DFT results

- AgTlSe (space group Pnma): HSE06+D3 cell volume per atom 23.2 Å³ per atom [experimental value: volume 25.11 Å³/atom (diffraction)]
- Os2Ce (space group Fd-3m): PBEsol ρph(300 K) along the most conductive axis 95.46 uOhm cm, ratio of the largest to the smallest principal resistivity 1.00, electron-phonon resistivity at 77 K in the Ziman approximation 20.35 uOhm cm, phonon-limited (1/ρ)(dρ/dT) at T = 300 K 0.34 % per K, Drude relaxation time at 300 K 11.9 fs, ħω_p (PBEsol) 2.08 eV
- GaMgCa2N3 (space group Cm): HSE06 calculated minimum direct band gap 1.89 eV
- Rh2Tc (space group P-3m1): r²SCAN total magnetic moment per atom 0.00 μ_B/atom
- Ba2NH (space group R-3m): G0W0 with spin-orbit coupling calculated energy band gap 2.27 eV
- InAsF6 (space group R-3): r²SCAN calculated energy band gap 4.02 eV
- CaPb2Cl6 (space group Immm): r2SCAN+rVV10 (remark: without LO-TO splitting) highest phonon wavenumber at q = 0 (without LO–TO splitting) 217 1/cm
- ThGeS (space group P4/nmm): r2SCAN+rVV10 calculated energy band gap 0.00 eV